Computed values

| Formula | Symmetry | Case | Functional | V/N [Å3/atom] | observed |
|---|---|---|---|---|---|
| Cs2PtI6 | Fm-3m | +1.5% biaxial strain in the (111) plane | DFT (PBEsol) | 40.8 | unstrained Cs2PtI6 (Fm-3m): volume = 40.73 Å³/atom (diffraction) |
| Cd2Zn3Se5 | I-4m2 | +3.6% biaxial strain in the (001) plane | DFT (PBEsol) | 25.1 | - |
| LaNiGe | P63/mmc | - | r2SCAN meta-GGA | 21.2 | - |
| SiO2 | Ama2 | - | HSE06 hybrid DFT | 15.6 | SiO2 (P3221): volume = 12.56 Å³/atom (diffraction) |